When LaSnAlTiO₆ (space group F4̄3m) (-3.6% uniaxial strain along [001], other dimensions held) is calculated with DFT (PBEsol), the me* is 1.25 mₑ. We ran PET-OMat-S (machine-learned potential) on Li18Si3Ge5 (space group P3m1) and found that its average volume per atom is 15 Å³ per atom. We ran DFT (PBEsol) on ZnGaAlO4 (space group Imma) (+2.4% biaxial strain in the (001) plane, other dimensions held) and found that its me* is 0.27 mₑ. When Ni (fcc, Fm-3m) is measured, the bulk modulus is 180 GPa. When hcp nickel (space group P6₃/mmc) is calculated with SevenNet-0 (machine-learned potential), the bulk elastic modulus is 216 GPa. In experiments on unstrained InP (zinc blende (B3), F-43m), the highest zone-centre phonon is 306.9 cm⁻¹ (confocal micro-Raman). When indium phosphide (InP) (-4.5% biaxial strain in the (001) plane) is calculated with GFN1-xTB (tight binding) (remark: without LO-TO splitting), the ω_max(Γ) is 358 cm^-1. We ran PET-OMAD-S (machine-learned potential) on HfPtPd2Ge2 (space group P2/m) and found that its bulk elastic modulus is 153 GPa. When cubic lead zirconate (space group Pm3̄m) is calculated with DFT (PBE), the enthalpy of formation is -2.6 eV atom⁻¹. When Si₂GeC (space group P4̄m2) is calculated with GFN1-xTB (tight binding), the average volume per atom is 16 Å³ per atom. We ran DFT-LDA on ordered Ga₀.₆Al₀.₄P (space group R3m) (on the lattice of Ga3Al2As5) and found that its calculated minimum vertical band gap is 1.085 eV. We ran DFT (PBE) on a two-dimensional crystal of ordered GaSe₀.₅S₀.₅ (+3% biaxial strain in its plane) and found that its me* is 0.18 mₑ. We ran MS2 on a two-dimensional crystal of titanium tribromide (TiBr₃) (-1.5% biaxial strain in its plane) and found that its net magnetic moment μ is 0.2 μB/atom. We ran r2SCAN meta-GGA on AgSn₃ (space group Cmmm) (on the lattice of AgIn3) and found that its avg. NN distance rNN is 3.110 Å and its average distance from the Sn site to its 12 nearest neighbors is 3.218 Å.